DFT results

crystal	space group	system	measured	method	remark	result
tetragonal potassium hyperoxide	-	-	-	HSE06+D3	-	computed minimum direct band gap 2.61 eV
alpha-potassium acid fluoride	-	-	-	r2SCAN	the highest polar mode's	TO phonon frequency at Γ 1464 cm^-1
chalcopyrite LiInTe2	I-42d	-	-	BLYP	-	mean atomic volume 36 Å^3/atom
B1 barium monoselenide	-	-	formation enthalpy -378.7 kJ/mol (single crystal, 298.15 K, re-evaluated early data, solution calorimetry)	B3LYP	-	formation energy from the elements -2.4 eV atom⁻¹
Ba3Bi2TeO9	P-3c1, No. 165	-	-	BEEF-vdW	-	computed band gap 2.3 eV
beta-dimagnesium silicide	-	-	static permittivity 18.8	PBE	-	static k value 24
cubic perovskite KMnF3	Pm-3m	-	volume 14.70 Å³/atom (298 K, diffraction)	r2SCAN	-	mean atomic volume 15 Å^3/atom
α-trizinc diphosphide	-	-	band gap 1.5 eV	r²SCAN0	-	computed band gap 2.0 eV
cubic perovskite barium iridium trioxide	-	-	-	HSE06	-	formation energy from the elements -1.5 eV atom⁻¹
trirhenium nonachloride	R-3m, No. 166	-	volume 26.13 Å³/atom (diffraction)	rev-vdW-DF2	-	mean atomic volume 26 Å^3/atom
hexagonal perovskite Ba5Nb4O15	-	-	-	HSE06+D3	-	electronic dielectric constant 4.42
Rh2FeSn	I4/mmm	-	-	vdW-DF-cx	-	Rh spin magnetic moment m_s 0.37 μB; Fe spin magnetic moment m_s 3.10 μB
almandine (Fe3Al2Si3O12)	-	-	volume 9.57 Å³/atom (293 K, diffraction)	MS2	-	mean atomic volume 10 Å^3/atom
cubic yttrium sesquioxide	Ia-3, No. 206	-	volume 15.07 Å³/atom (298 K, diffraction)	PBEsol	-	mean atomic volume 15 Å^3/atom
zircon-type ZrSiO4	-	-	C33 489.3 GPa (zircon, single crystal, 298 K, nonmetamict), C44 113.6 GPa (zircon), C66 48.3 GPa (zircon, single crystal, 298 K, nonmetamict)	rev-vdW-DF2	-	elastic constant C33 452 GPa; elastic constant C44 104 GPa; elastic constant C66 46.0 GPa
Bi2Hg3S2Cl8	C2/m	on the r2SCAN+rVV10 structure	optical gap 3.26 eV (at an unstated temperature, by optical measurement)	G₀W₀@PBE	-	computed band gap 4.3 eV
Y5Sn3	P63/mcm	-	formation enthalpy -582.4 kJ/mol, or -0.7545 eV/atom (calorimetry)	optB86b-vdW	-	formation energy from the elements -0.8 eV atom⁻¹
Cs3Bi2Br9	P-3m1	on the r2SCAN+rVV10 structure	band gap 2.5 eV	G₀W₀@r²SCAN, plus r²SCAN's shift by spin-orbit coupling	-	computed minimum direct band gap 3.39 eV
Y-211 (Y-211)	-	-	static permittivity 8.29 (ceramic, at 1 MHz and 10 MHz, sintered density 5.04 g/cm3)	LDA	-	static k value 21
marcasite-type ruthenium diarsenide	Pnnm, No. 58	-	-	PBEsol	-	formation energy from the elements -0.4 eV atom⁻¹
YB4	P4/mbm	-	a = 7.099 Å (UB4 type, single crystal, 298 K)	SCAN	-	lattice parameter along the a axis 7.084 Å; lattice parameter c 4.015 Å
gray As	R-3m	-	C33 58.7 GPa (trigonal, single crystal, 298 K), C44 22.6 GPa (α-As), C66 50 GPa (single crystal, ultrasonic pulse echo)	PBE+D3	-	elastic constant C33 57.9 GPa; elastic constant C44 53.7 GPa; elastic constant C66 54.1 GPa
β-brass (CuZn)	Pm-3m, No. 221	-	a = 2.94 Å (β', B2, phase below 450 °C)	rev-vdW-DF2	-	lattice parameter along the a axis 2.944 Å
Fe2Mo3O8	P63mc, No. 186	-	a = 5.775, c = 10.064 Å (hexagonal polar, 1.7 K, neutron powder diffraction)	revPBE+D3	D3 may have made this false	lattice parameter along the a axis 5.776 Å; lattice parameter c 9.955 Å
chalcopyrite cadmium germanium diphosphide	I-42d, No. 122	-	a = 5.741, c = 10.775 Å	PBE+D3	-	lattice parameter along the a axis 5.736 Å; lattice parameter c 10.813 Å
α-elemental magnesium	-	-	bulk modulus 35.3 GPa (300 K)	HSEsol	-	compression modulus 38 GPa
chalcopyrite ZnSiP2	I-42d	-	-	rVV10	-	elastic constant C33 132 GPa; elastic constant C44 70.5 GPa; elastic constant C66 67.9 GPa
B20 cobalt monosilicide	P213, No. 198	-	bulk modulus 207 GPa	optB88-vdW	-	compression modulus 209 GPa
calcium tantalum gallium silicate	P321, No. 150	-	C33 225.1 GPa (impedance and pulse-echo), C44 41.7 GPa (296 K, at constant electric field), C66 40.6 GPa (impedance and pulse-echo)	PBEsol	-	elastic constant C33 221 GPa; elastic constant C44 23.1 GPa; elastic constant C66 37.0 GPa
modified-fluorite ruthenia	-	-	-	revPBE+D3	-	magnetic moment 0.0 Bohr magnetons per atom
Be	P63/mmc	-	C33 349 GPa (hcp, 298 K), C44 162.5 GPa (hcp, single crystal), C66 132.8 GPa (hexagonal, single crystal, 298 K)	RPBE	-	elastic constant C33 366 GPa; elastic constant C44 160 GPa; elastic constant C66 138 GPa
Cs2CuNbSe4	Fddd, No. 70	-	volume 33.39 Å³/atom (293 K, diffraction)	vdW-DF-cx	-	mean atomic volume 32 Å^3/atom